formula, space group, theory, calculated band gap [eV], experiment
BiKMg, "P4/nmm, #129", HSE06, 0.0, "band gap = 0.02 eV (single crystal, 5.2 K, scanning tunnelling spectroscopy)"
Ge2SiC3, Cmc21, an optimally tuned hybrid with spin-orbit coupling, 3.5, -
Li2CuAlAs2, Ibam, DD-r²SCANH with spin-orbit coupling, 1.3, -
BNaPt, "Cmce, #64", r²SCAN, 0.0, -
strontium germanate, "P63/mmc, #194", DD-r²SCANH with spin-orbit coupling, 5.4, "SrGeO3 (cubic perovskite, Pm-3m): band gap = 2.7 eV"
YCuSe2, P3m1, r²SCAN, 1.4, -
As5CuIn2Si2, "P1, #1", HSE06, 1.1, -
Al2CuRe, "Fm-3m, #225", r²SCAN, 0.0, -